K2SrBe2F8 in R-3m was studied in HSE06, where its heat of formation equals -3.47 eV atom⁻¹.

Within r2SCAN+rVV10, SrAsH in R3m (-0.75% biaxial strain in the (0001) plane) is found to have a cell volume per atom of 21.9 Å^3/atom.

C11H20N2O3 in P1 was studied in r2SCAN+D3(BJ), where its cell volume per atom equals 8.1 Å^3/atom. Experiment gives it a volume of 8.64 Å³/atom (298 K, diffraction).

Within GW (G₀W₀@HSE06), Ag2AlGaS2Te2 in C2 is found to have a theoretical band-gap energy of 2.13 eV.

Within MACE-MPA-0 (machine-learned potential), Hf2SnSiO8 in Cmm2 is found to have a heat of formation of -2.91 eV atom⁻¹.

Within TASK, Sr2CrTaO6 in P4/mbm (spins ferromagnetic) is found to have a net magnetization of 0.30 μ_B/atom.

Within GGA-PBEsol, Ta2MnIn in P4/mmm is found to have a wavenumber of the lowest-lying optical phonon at the Brillouin zone centre (negative if imaginary) of 67.14 cm⁻¹.

Within MACE-MPA-0 (machine-learned potential), MgY2SnO6 in P-6m2 is found to have a wavenumber of the lowest-lying optical phonon at the Brillouin zone centre (negative if imaginary) of 77.77 cm⁻¹.

TiNi3 in P63/mmc was studied in r²SCAN, where its average DOS within approximately ±0.2 eV of the Fermi level equals 0.303 states/eV per atom.

Within RPA@PBEsol, MnCoAl2 in P4/mmm (remark: doubtful: it includes the strain energy of another functional's geometry) is found to have a heat of formation of -0.35 eV atom⁻¹.

Li2HgSnS2Te2 in C2 was studied in GGA-PBEsol, where its cell volume per atom equals 27.0 Å^3/atom.

Within GGA-PBEsol, CdCN2 in I-42d is found to have a theoretical band-gap energy of 2.56 eV.

Within rMS-RPBEl, Ta4RuAu in P4/mmm is found to have an average DOS within approximately ±0.2 eV of the Fermi level of 0.975 states/eV per atom.

ThCu2Sb2 in P-3m1 (+0.75% biaxial strain in the (0001) plane) was studied in r²SCAN, where its cell length a equals 4.453 Å, its lattice parameter c equals 6.936 Å, its theoretical density equals 8.400 g/cm³, its nearest-neighbor distance averaged over all atoms equals 2.713 Å, its shortest center-to-vertex distance in the Th coordination polyhedron equals 3.213 Å and its longest Th bond length in the first coordination shell equals 3.398 Å.

Cu2SnTe3 in Cmc21 (+1% biaxial strain in the (001) plane) was studied in HSE06 (remark: doubtful), where its theoretical band-gap energy equals 0.35 eV.

C4H16B5NO11 in P1 (+1.5% biaxial strain in the (001) plane, other dimensions held) was studied in HSE06+D3, where its electron effective mass m* equals 0.73 m₀.

Within LDA, carbon diselenide (CSe2) in P42/mnm (at 1.5 GPa) is found to have a wavenumber of the lowest-lying optical phonon at the Brillouin zone centre (negative if imaginary) of 25.35 cm⁻¹.

Ga2B2N3P in R3m was studied in r2SCAN+rVV10, where its theoretical density equals 4.745 g/cm³, its nearest-neighbor distance averaged over all atoms equals 1.738 Å, its cell length a equals 2.741 Å, its lattice parameter c equals 37.78 Å and its average distance from the Ga site to its first coordination shell equals 1.873 Å.

Within HSE06+D3, C12H4F4Cl2Se2 in P-1 (-1.5% uniaxial strain along [010]) is found to have a longest C bond length in the first coordination shell of 1.391 Å and an avg. transverse strain εT of 0.912 %.

Sr2Zn2As3 in C2/m (-1.2% biaxial strain in the (001) plane) was studied in HSE06, where its theoretical band-gap energy equals 0.66 eV.

Pb2HgSnTe4 in P2/m was studied in GGA-PBEsol, where its cell volume per atom equals 31.2 Å^3/atom.

PbCd3Se3Te in Pmm2 was studied in HSE06, where its heat of formation equals -0.60 eV atom⁻¹.

Within mBJ, CdMnSe2 in Cm (+1.6% biaxial strain in the (001) plane) is found to have an electron effective mass m* of 0.26 m₀.

C2H4N2O2 in P21/c (at 6 GPa) was studied in DD-RSH-CAM, where its theoretical lowest direct bandgap equals 6.495 eV.